Calculated properties

- HfAl (P6̄m2), -2% strain applied along the [11̄00] axis: GGA-PBEsol cell length a 2.990 Å, unit-cell parameter c 4.831 Å, density ρ 8.971 g/cm^3, avg. NN distance rNN 2.971 Å, minimum first-shell distance around Hf 2.971 Å, distance from hafnium to the furthest atom in its first coordination sphere 3.068 Å; vs lab value: unstrained HfAl (Bf type, Cmcm): density = 8.97 g/cm³ (powder, directly measured density)
- ordered Ta₁.₅Nb₀.₅O₅ (Pm), +0.8% equibiaxial strain in (001): LDA hole effective mass (harmonic mean over directions) 2.044 m₀, E(ε) − E(0) 1.852 meV/atom, mean in-plane stress σ∥ (positive = tensile) 2.649 GPa
- alpha-TeVO₄, +3% strain applied along the [100] axis: GGA-PBE distance from vanadium to the furthest atom in its first coordination sphere 2.084 Å, average lateral strain -0.479 %
- beta-silicon nitride (P6₃/m): GGA-PBEsol cell length a 7.621 Å, unit-cell parameter c 2.909 Å, density ρ 3.185 g/cm^3, avg. NN distance rNN 1.735 Å, minimum distance from Si to any other atom 1.732 Å; vs lab value: a = 7.602, c = 2.907 Å (β), density = 3200 kg/m³, or 3.2 g/cm³ (β)
- ZrSnS4, sheet: HSE06 theoretical lowest direct bandgap 1.750 eV
- Nb₄N₅ (I4/m), -3% equibiaxial strain in (100): GGA-PBE volume 10.8 A^3/atom; vs lab value: unstrained Nb4N5 (I4/m): volume = 11.28 Å³/atom (diffraction)
- Lu₂CaS₄ (Fd3̄m): PET-OMAD-S+D3(BJ) (machine-learned potential) formation energy per atom -2.01 eV atom⁻¹
- ordered In₀.₅Ga₀.₅S (P6̄m2), +2.25% equibiaxial strain in (0001): PBE+D3(BJ) theoretical lowest direct bandgap 0.618 eV
- Mn₃Ga (P2₁/m): r²SCAN (remark: doubtful: the run may have ended in a false, metastable or unconverged electronic or spin state) density of states N(E) averaged over approximately EF ± 0.2 eV 0.718 states/eV per atom, maximum spin magnetic moment on a single atom 3.344 μB; vs lab value: Mn3Ga (I4/mmm): ordered moment = 3 μB (powder, for Mn, neutron diffraction)
- LaInO3 (Imma): GGA-PBEsol formation energy per atom -2.58 eV atom⁻¹
- ordered Sc₀.₅In₀.₅N (P3̄m1): GGA-PBE theoretical band-gap energy 0.71 eV
- InGaSc2N4 (R3m), +3% biaxial strain in the (0001) plane: CHGNet 0.3.0 (machine-learned potential) E(ε) − E(0) 12.28 meV/atom, mean in-plane stress σ∥ (positive = tensile) 4.424 GPa
- Ba₄NiRe₂O₁₂ (R3m): r²SCAN maximum spin magnetic moment on a single atom 1.640 μB
- HfTaNb₂N₄ (Pmm2), -0.5% equibiaxial strain in (001): LDA density of states N(E) averaged over approximately EF ± 0.2 eV 0.329 states/eV per atom, E(ε) − E(0) 1.208 meV/atom, mean in-plane stress σ∥ (positive = tensile) -3.483 GPa
- calcium selenate (CaSeO₄) (Cmcm): MACE-MPA-0 (machine-learned potential) (remark: without LO-TO splitting) highest optical phonon frequency at Γ 839 cm⁻¹
- ordered NiGe₀.₂₅Si₀.₇₅ (R3), [112̄0]–[0001] shear strain: +1.2%: MACE-MPA-0 (machine-learned potential) E(ε) − E(0) 0.251 meV/atom, shear stress component 0.578 GPa
- 2H-silicon carbide, +1.5% equibiaxial strain in (0001): GW (G₀W₀@PBE) theoretical lowest direct bandgap 4.777 eV; vs lab value: unstrained SiC (3C, F-43m): smallest direct gap = 6.0 eV (298 K)
- Ta3SbSe10 (Pmm2): GGA-PBEsol formation energy per atom -0.23 eV atom⁻¹
- ordered GaSe₀.₁₂₅S₀.₈₇₅ (P3m1), at 0.5 gigapascals: PBE+D3(BJ) volume strain εV -1.545 %
- PdNi3Si4 (Pm): r²SCAN (remark: doubtful: it includes the strain energy of another functional's geometry) formation energy per atom -0.46 eV atom⁻¹
- ordered Si₀.₅Ge₀.₅ (Amm2): LDA theoretical band-gap energy 0.37 eV; vs lab value: Si0.5Ge0.5 (alloy, amorphous): optical gap = 1.45 eV (film, hydrogenated a-Si,Ge:H, about 50 at.% Ge, glow discharge, Tauc plot)
- sphalerite zinc selenide: SevenNet-l3i5 (machine-learned potential) volume 23.6 A^3/atom; vs lab value: volume = 22.76 Å³/atom (diffraction)
- ordered In₀.₅Al₀.₅N (I4̄2d), +2.4% equibiaxial strain in (001): PBEsol+D3(BJ) E(ε) − E(0) 8.054 meV/atom, mean in-plane stress σ∥ (positive = tensile) 4.247 GPa
- Y5AlN6 (P-6m2): GGA-PBEsol cell length a 3.933 Å, unit-cell parameter c 14.17 Å, density ρ 4.859 g/cm^3, avg. NN distance rNN 2.204 Å
- Hf₂Nb₃ (Fmmm), +0.75% equibiaxial strain in (100): LDA density of states N(E) averaged over approximately EF ± 0.2 eV 1.592 states/eV per atom
- Sr₂Pb₂O₃S (Fmm2), +0.8% equibiaxial strain in (001): rev-vdW-DF2 E(ε) − E(0) 0.645 meV/atom, mean in-plane stress σ∥ (positive = tensile) 0.677 GPa
- Cs₄Rb₂Mn₂O₇ (P2₁/c): r²SCAN net magnetic moment μ 0.40 μ_B/atom
- Ba₂ScNbO₆ (P4/mmm), -0.5% strain applied along the [110] axis: r²SCAN cell length a 4.109 Å, unit-cell parameter c 8.314 Å, density ρ 6.017 g/cm^3, avg. NN distance rNN 2.171 Å, minimum first-shell distance around Nb 1.940 Å, distance from niobium to the furthest atom in its first coordination sphere 2.054 Å
- Sc₄Mn₄Si₇ (Fmmm): GGA-PBE maximum spin magnetic moment on a single atom 1.480 μB
- La₂ScTiO₆ (Fm3̄m): MACE-MPA-0 (machine-learned potential) volume 12.8 A^3/atom
- FePdNi (Imm2), -2% strain applied along the [010] axis: GGA-PBEsol net magnetic moment μ 1.24 μ_B/atom
- MgCdZnO₃ (P2₁), +1.5% equibiaxial strain in (001): r²SCAN cell length a 3.415 Å, unit-cell parameter b 5.036 Å, unit-cell parameter c 9.294 Å, density ρ 5.287 g/cm^3, avg. NN distance rNN 2.015 Å, minimum first-shell distance around Mg 1.966 Å